First-principles data

| Compound | Symmetry | Case | Method | Remark | Result | measured |
|---|---|---|---|---|---|---|
| ordered Cd₀.₂₅Hg₀.₂₅Zn₀.₅S | #156 | - | DFT (PBE) | doubtful | static relative permittivity 12.4 | - |
| Pd2In | P63/mmc | at 6 GPa | SCAN | - | DOS within ~0.2 eV of EF 0.330 states/eV per atom | - |
| cubic HgTe | #216 | - | DFT-LDA | - | G_VRH 12.26 GPa; Young's modulus (Voigt–Reuss–Hill average) 34.34 GPa; relative energy vs. the wurtzite polymorph -6.82 meV atom⁻¹; S-wave velocity of the polycrystalline material 1.207 km s⁻¹; elastic Debye temperature θD 127.6 K | shear modulus 14.6 GPa (290 K, Hill average from single-crystal stiffnesses), Young's modulus 39.4 GPa (290 K, Hill average from single-crystal stiffnesses), Debye temperature 141 K (from elastic constants, from ultrasonic elastic constants) |
| TlInAsBr | #69 | biaxial ε∥ = +2%, (100) plane | rVV10 | doubtful: it includes the strain energy of another functional's geometry | energy difference ΔE with respect to the unstrained lattice -7.314 meV atom⁻¹ | - |
| RuCo₂PtSi₈ | #47 | at 12 gigapascals | DFT (PBE) | - | DOS within ~0.4 eV of EF 0.295 states/eV per atom | - |
| KLiTa2O6 | R32 | - | DFT (PBEsol) | - | enthalpy of formation -2.70 eV atom⁻¹ | - |
| Cu2GeSiO6 | R3 | - | MACE-MPA-0 (machine-learned potential) | without LO-TO splitting | highest-frequency Γ mode without LO–TO splitting 661 cm-1 | - |
| ordered GeTe₀.₂₅Se₀.₇₅ | #160 | at 4 gigapascals | MS2 | - | volume 21.5 Å³ per atom | - |
| wurtzite CdS | #186 | - | DFT (PBE) | doubtful | orientationally averaged electronic relative permittivity εr,∞ 6.093; direction-averaged n(0) 2.468 | electronic permittivity 5.26, refractive index 2.5 (visible spectrum) |
| SnSi₅C₆ | #156 | - | RPBE | - | electron effective mass 0.42 m_e | - |
| γ-Si3N4 | Fd-3m | +0.8% biaxial strain in the (110) plane | GFN1-xTB (tight binding) | - | electron effective mass 1.03 m_e | Si3N4 (amorphous): electron mass 0.5 m_e (film, approximate value) |
| RuFeTe₄ | #10 | -1% axial strain in the [010] direction | DFT-LDA | - | a 5.221 Å; unit-cell edge length b 3.856 Å; lattice parameter c 6.241 Å; theoretical density 8.819 g/cm3; avg. NN distance rNN 2.521 Å; shortest Fe–neighbor distance in the first coordination shell 2.497 Å | - |